Task: estimate the DFT (r2SCAN) result for FeRh6Al3 in P21/m (remark: the magnetic order is undecided).
Answer: largest atom-resolved magnetic moment 3.47 μ_B, spontaneous magnetization 0.00 T, magnitude of the spin polarisation P at the Fermi energy 0.00 % and min(E_non-FM) − EFM -2 meV per magnetic atom

Task: estimate the DFT (r2SCAN) result for BaPdP2O7 in Pnma.
Answer: heat of formation -2.37 eV per atom

Q: What does DFT (PBEsol) give for SrPt3Cu2 in P6/mmm?
A: The compression modulus is 155 GPa.

Q: What does r2SCAN+U give for BiFe7(PO4)8 in P1?
A: The average volume per atom is 15.4 Å^3/atom.

Q: What does DFT (r2SCAN) give for KCuSn3 in I4mm?
A: The ρ_calc is 5.80 g/cc, the energy relative to the most stable decomposition products is 29 meV/atom, the cohesive energy per atom is 3.04 eV per atom and the electronic DOS g(EF) is 0.33 per eV per atom.

Q: What does the study of doping limits (r2SCAN, against HSE06's band edges) give for Cu2MgSnS4 in I-4?
A: The n-type Fermi-level pinning position below the conduction band edge is 0.57 eV, the p-type Fermi-level pinning energy above the valence-band maximum is 0.31 eV and the min(n-type doping limit below CBM, p-type doping limit above VBM) is 0.31 eV.

Q: What does hybrid DFT (HSE06) give for CaPtO3 in Cmcm?
A: The heat of formation is -1.62 eV per atom.

Q: What does DFT (r2SCAN) give for InGa3O6 in Cm?
A: The interband spacing to the next-higher band at the electron band edge is 3.78 eV, the smallest energy separation to the next band among states near the valence band maximum is 0.12 eV, the hole effective mass in the lightest direction is 3.69 m0, the largest principal effective mass of holes is 4.33 m0, the depth of the highest opposite-spin valence state below the valence band maximum is 0.00 eV and the separation ΔE between the top valence band and the next lower band at the hole band edge is 0.29 eV.

In experiments on NbSe2 (R3m), the volume is 21.62 Å³/atom (diffraction).
Task: estimate the r2SCAN+rVV10 result for 3R-niobium diselenide.
Answer: average volume per atom 22.6 Å^3/atom

Q: What does r2SCAN+U give for LiNiSbO4 in P4122?
A: The ρ_calc is 5.35 g/cc and the energy relative to the most stable decomposition products is -6 meV/atom.

Task: estimate the DFT (r2SCAN) result for the Rb2Nb3F9(001) surface in C2/m.
Answer: surface energy γ 0.10 J/m^2

Task: estimate the DFT (r2SCAN) result for the CuPt-ordered GaAlAs2(11-20) surface.
Answer: r²SCAN adsorption energy E_ads of molecularly adsorbed H2O -1.32 eV